Simulation summary

At the DFT-LDA level, Ga₃P₂As (100) (space group I4̄m2) (3.9 Å film) shows a conduction band minimum below the vacuum level of 3.81 eV.
At the GGA-PBE level, a neutral tin vacancy (V_Sn) in rhombohedral cadmium metastannate (40-atom cell) shows a calculated largest gap near E_F of 1.002 eV and a calculated energy gap between occupied and unoccupied states of 0.000 eV. When undoped CdSnO3 (ilmenite, R-3) is measured, the band gap is 3.07 eV.
At the revPBE level, a (0001) slab of NbC (niobium monocarbide) (space group P6₃/mmc) (4.4 Å film) (remark: doubtful: it includes the strain energy of another functional's geometry) shows a surface formation energy of 1.72 J m-2. Experiment gives NbC (Fm-3m) a mean surface energy of 2.35 J/m².
At the r2SCAN+SOC level, a neutral interstitial hydrogen atom (Hᵢ) in Cu₃Sn (space group P6₃/mmc) (24-atom cell, Cu-rich) (remark: doubtful: it includes the strain energy of another functional's geometry) shows a formation enthalpy of 0.91 eV.
According to GGA-PBE, a neutral Al vacancy (11-fold site) in delta-Al3Ni2 (space group P-3m1) (30-atom cell) has a density of electronic states g(E) within roughly 0.4 eV on either side of the Fermi level of 0.374 states/eV per atom.
According to r²SCAN, GeSb₂Se₄ (space group R3m) (remark: doubtful) has a conduction-band effective mass of 0.18 mₑ.
At the DFT-LDA level, rutile-type magnesium fluoride (001) (6.2 Å film) shows a calculated electronic band gap of 6.03 eV. Experimentally, bulk MgF2 (P42/mnm) has a band gap of 12.2 eV.
At the MACE-MPA-0 (machine-learned potential) level, a boron atom occupying a gallium lattice site (B_Ga) in zincblende gallium arsenide (space group F4̄3m) (1 in 16) shows a ΔE_sub of 1.69 eV.
At the GGA-PBE level, a neutral P vacancy in GaAlPSb (space group R3m) (28-atom cell) shows an average outward displacement of the defect's nearest neighbors of -0.542 Å and a largest host-atom relaxation distance of 2.312 Å.
At the SevenNet-l3i5 (machine-learned potential) level, Sr₃Ca₅ (space group I4/mmm) shows an atomic volume of 46.9 Å3/atom.
At the GGA-PBE level, Ta₃MoW₂N₆ (space group P3) (remark: doubtful: the average over energy may be far from the value at the Fermi level itself, and can even change the other way) shows a density of electronic states g(E) within roughly 0.4 eV on either side of the Fermi level of 0.436 states/eV per atom.
According to PBE+D3(BJ), HfSTe (space group P3m1) has a formation energy of -1.25 eV atom⁻¹.
According to PBE+U, CoFe₂O₄ (cobalt ferrite) (space group Fd3̄m) has a magnetization M of 1.86 μB/atom. In experiments on it, the saturation moment per atom is 0.529 μB (spinel, 0 K).
At the r²SCAN level, Pb4S3Se (space group Pmmm) shows an atomic volume of 27.4 Å3/atom.
At the PBE+D3(BJ) level, chalcopyrite magnesium silicon nitride (110) (4.9 Å film) (remark: doubtful: it includes the strain energy of another functional's geometry) shows a surface formation energy of 2.54 J m-2.
At the HSEsol level, the (10-10) surface of NiAs-type MgTe (space group P63/mmc) (14.7 Å film) shows a conduction band minimum below the vacuum level of 4.27 eV.
At the GGA-PBEsol level, BiSb (bismuth antimonide) (space group R3m) (remark: doubtful: the gap is so narrow that the bands may be crossed or inverted) shows a calculated smallest direct gap of 0.370 eV.
At the GGA-PBEsol level, Li₃AgAuF₅ (space group Imm2) shows an atomic volume of 10.3 Å3/atom.
According to GGA-PBEsol, B2 NiMn has a cell parameter a of 2.869 Å, a volumetric mass density of 7.986 g/cc, a ⟨d_NN⟩ of 2.485 Å and a shortest nearest-neighbor distance of 2.485 Å. Experiment gives it a = 2.98 Å (diffraction).
At the GGA-PBEsol level, a neutral sulfur vacancy (V_S) in SnGeSSe (space group R3m) (28-atom cell) shows a calculated energy gap between occupied and unoccupied states of 0.000 eV.
According to BLYP, VTiO₄ (space group Cmmm) has an atomic volume of 10.7 Å3/atom.
At the PBE+D3(BJ) level, GaAl₄Sb₅ (112̄0) (space group R3m) (4.3 Å film) shows a valence band maximum below the vacuum level of 5.08 eV.
According to PET-OMat-S (machine-learned potential), a neutral ruthenium vacancy (V_Ru) in RuAl₂ (space group I4/mmm) (27-atom cell, Ru-rich) has a formation enthalpy of 3.00 eV.
According to GGA-PBE, Mg₃NiF₈ (space group P2/m) has a largest atomic spin magnetic moment of 1.773 Bohr magnetons.
According to GGA-PBEsol, a (111) slab of Ru₂P (diruthenium phosphide) (space group Fm3̄m) (6.3 Å film) has a vacuum work function of 4.74 eV.
At the GGA-PBE level, HfZrN₂ (110) (space group P4/mmm) (6.9 Å film) shows a surface formation energy of 1.41 J m-2.
At the GFN1-xTB (tight binding) level, Si₄SnGe₃ (space group Pm) shows an excess enthalpy over a mechanical mixture of Pm SiGe and Pm SiSn of -45.77 meV atom⁻¹.
According to PET-MAD-S 1.6 (machine-learned potential), AlGa₃PBi₂Sb (space group Cm) has an aggregate shear-wave velocity V_S of 2.244 km s⁻¹ and an elastic Debye temperature θ_D of 244.3 K.
At the r²SCAN level, BaSrTiSnO₆ (space group I4̄) shows a bulk elastic modulus of 171 GPa.
According to HSE, a two-dimensional crystal of SnGeO₄ has a calculated electronic band gap of 4.59 eV.
According to BLYP, TiGeO₄ (010) (space group Cmmm) (9.8 Å film) has a calculated electronic band gap of 0.65 eV.
At the PBE+D3(BJ) level, a two-dimensional crystal of AgSiF₆ (space group P1̄) (2 layers) shows a vacuum work function of 8.72 eV.